DFT results

## NbSi5C4Ge2 (P3m1, No. 156)
SevenNet-0 (machine-learned potential) results
lowest optical phonon at the zone centre (negative if imaginary): 17.55 cm⁻¹

## AlNi2Mg (Fm-3m, No. 225)
r²SCAN results
density: 5.581 g/cm³
mean distance to the nearest neighbour: 2.535 Å
lattice constant a: 5.855 Å
mean distance from the Ni site to its 8 nearest neighbours: 2.535 Å

## RhPtSi (F-43m, No. 216)
PBEsol results
elastic Debye temperature: 358.4 K

## LaIrGaN (P4/nmm)
HSE03 results
volume: 17.5 Å³ per atom

## MoF5 (C2/c, No. 15)
BEEF-vdW results
volume: 15.2 Å³ per atom
expt.: MoF5 (C2/m): volume 14.65 Å³/atom (diffraction)

## GaBNP (P3m1, No. 156), 4 GPa
r2SCAN+D3(BJ) results
calculated band gap: 0.85 eV

## Ti2BiNaO6 (R3, No. 146), using the NaBiHf2O6 cell parameters
HSE06 results
remark: without LO-TO splitting
highest zone-center phonon: 810 cm⁻¹

## ordered Cs0.5Rb0.5Li2Bi (Pmm2, No. 25)
PBEsol results
remark: doubtful
hole mass (harmonic mean over directions): 0.172 m_e

## HfAg2SeTe2 (Cmc21, No. 36)
r²SCAN results
electron effective mass: 0.44 electron masses

## ordered Zn0.5Hg0.5O (C2/c, No. 15), (001)-plane biaxial strain: -4.5%
r²SCAN results
energy relative to the unstrained cell: 19.97 meV/atom
mean in-plane stress, positive in tension: -5.176 GPa

## InCuAsO4 (I-4)
r²SCAN results
lowest optical phonon at the zone centre (negative if imaginary): 38.11 cm⁻¹

## chalcopyrite ZnSiP2, +1.6% axial strain in the [100] direction
PET-OMat-S (machine-learned potential) results
energy relative to the unstrained cell: 1.566 meV/atom
uniaxial stress, positive in tension: 1.641 GPa

## BiCu2CsCl6 (R-3, No. 148)
HSE06 results
calculated smallest direct gap: 3.534 eV

## ordered Hf0.5Ti0.5O2 (I-4m2, No. 119)
r2SCANh+SOC results
calculated smallest direct gap: 3.747 eV

## Cu2InBSe4 (I-4)
r²SCAN results
shear modulus (Hill average): 32.49 GPa
Young's modulus (Hill average): 85.22 GPa
highest zone-centre vibration of the computed cell: 520.9 cm⁻¹
energy of mixing from CuInSe2 and CuBSe2 in the I-42d structure: 27.13 meV/atom
Poisson's ratio (Hill average): 0.311
longitudinal speed of sound in a polycrystal: 4.551 km/s

## AlGa2ScO6 (R-3, No. 148)
TM results
calculated smallest direct gap: 4.033 eV